formula  symmetry  system  method  remark  result  lab value
K2SbF5  Cmcm  -  r2SCAN  -  V/N 16.9 Å^3/atom  volume = 17.31 Å³/atom (diffraction)
rhombohedral Bi2Se3  R-3m, No. 166  -  the single-layer tool (HSE06, on r2SCAN+rVV10's structure)  -  isolated monolayer bandgap (HSE06) 1.44 eV  -
La4Ag3Ga  Pmm2  -  r2SCAN  -  bulk modulus K 50 GPa  -
BaIrAs  P2_13, No. 198  -  r2SCAN  -  net magnetic moment μ 0.00 μB/atom  -
maricite-type AgMnVO4  -  -  r2SCAN+U  -  mass density 5.26 g/cm³; E_compound − E_competing phases 11 meV/atom  -
ScTiN2  P4/mmm, No. 123  -  r2SCAN  -  V/N 10.3 Å^3/atom  -
Ba15PbZr4Ti12O48  R3m, No. 160  -  HSE06  -  V/N 13.4 Å^3/atom  -
W7MoSe16  P-6m2, No. 187  (0001) surface  the study of adsorption in HSE06+D4 (starting from r2SCAN+rVV10's structures)  on one of two sides that nearly tie  CO adsorption energy (HSE06+D4) -0.13 eV  -
MgZnTi2O6  R3, No. 146  -  G₀W₀@r2SCAN (with r2SCAN's spin-orbit coupling added)  -  calculated G0W0+SOC direct band gap 5.46 eV; calculated G₀W₀+SOC gap difference Eg(direct) − Eg(fundamental) 0.06 eV  -
CaInO2Cl  C2/m, No. 12  -  r2SCAN+rVV10  -  mass density 4.14 g/cm³; E_compound − E_competing phases 48 meV/atom; crystal binding energy relative to isolated atoms 4.79 eV/atom  -
Zn2GaO2N  Cmc21  -  B3LYP  -  V/N 12.1 Å^3/atom  -
BaMn3O6  C2/m, No. 12  -  r2SCAN  -  calculated Eg (direct) 0.90 eV  -
CaBi2Te4  R-3m  -  HSE06  -  calculated Eg (direct) 1.24 eV  -
Mg12CdZn23O36  Cm, No. 8  -  r2SCANh  -  calculated band gap including spin-orbit coupling 2.81 eV; mass density 4.84 g/cm³; E_compound − E_competing phases 55 meV/atom  -
AlGe2Bi  I-42d  -  r2SCAN+rVV10  -  shear modulus of elasticity 31 GPa; Young's modulus 79 GPa  -
kesterite Cu2BeSnSe4  -  -  HSE06+D3  -  formation energy -0.50 eV/atom  -
Ba11Sr4YO16  I4/mmm, No. 139  -  r2SCAN0  -  net magnetic moment μ 0.00 μB/atom  -
CeCuGe  P63/mmc  -  r2SCAN  -  mass density 7.22 g/cm³; E_compound − E_competing phases -65 meV/atom; crystal binding energy relative to isolated atoms 4.61 eV/atom; density of states at the Fermi energy 0.29 per eV per atom  -
ZrPdSb  Pnma, No. 62  compare: mixture  PBEsol against the same mixture relaxed again  -  ΔE vs. competing-phase mixture (PBEsol) -19 meV/atom  -
CuAlTe2  I-42d  -  HSE06  -  calculated Eg (direct) 2.22 eV; mass density 5.19 g/cm³; E_compound − E_competing phases -71 meV/atom  band gap = 2.06 eV (chalcopyrite, 300 K), density = 5.5 g/cm³ (chalcopyrite)
NaYMo2O8  I-4  -  the study of doping limits (r2SCAN, against HSE06's band edges)  -  upper limit of the Fermi level under n-type doping, measured down from the CBM 0.47 eV; VBM-referenced Fermi energy at the hole-doping limit 2.29 eV  -
Tb5BS4  I4/m, No. 87  -  r2SCAN+rVV10  -  mass density 7.42 g/cm³; E_compound − E_competing phases 7 meV/atom; density of states at the Fermi energy 0.26 per eV per atom  -
Bi2Ga4O9  Pbam  (001) surface, on: anion  r2SCAN  -  adsorption energy of atomic hydrogen on a surface anion 0.00 eV  -
HfTi2Ge  Cmcm, No. 63  (010) surface  r2SCAN+rVV10  -  E_surf 2.15 J/m2  -
FeSi17N24  Pm, No. 6  -  r2SCAN  -  shear modulus of elasticity 111 GPa; Young's modulus 290 GPa  -
Cs3Zn2F7  I4/mmm, No. 139  -  r2SCAN  -  formation energy -2.80 eV/atom  -
La8Rh5Cu  I-4, No. 82  -  r2SCAN  -  mass density 7.63 g/cm³; E_compound − E_competing phases 5 meV/atom; crystal binding energy relative to isolated atoms 5.10 eV/atom; density of states at the Fermi energy 0.27 per eV per atom  -
alacranite (As8S9)  -  interstitial O  the study of a defect (r2SCAN+rVV10, against HSE06's band edges)  -  ΔEf of the defect at midgap under optimal growth conditions for its formation 1.10 eV; energy to form the interstitial from its elemental reservoir at a mid-gap Fermi level -0.99 eV  -
LuGa(BO3)2  R-3  -  r2SCAN  -  mass density 6.07 g/cm³; E_compound − E_competing phases 1 meV/atom; crystal binding energy relative to isolated atoms 6.45 eV/atom  -
Fe5Ir3  Cmmm  -  r2SCAN  -  particle elongation (Gibbs–Wulff construction) 1; particle flatness (Wulff model) 1.02; ⟨γ⟩_Wulff 2.56 J/m2; formation energy E_f of 5 nm NPs 0.092 eV/atom; Wulff shape sphericity Ψ 0.96  -
TaSi  Cmcm  (101) surface  r2SCAN  -  work function φ 4.33 eV  -
Zr3SiO8  I-42m, No. 121  -  r2SCAN  -  formation energy -3.54 eV/atom  -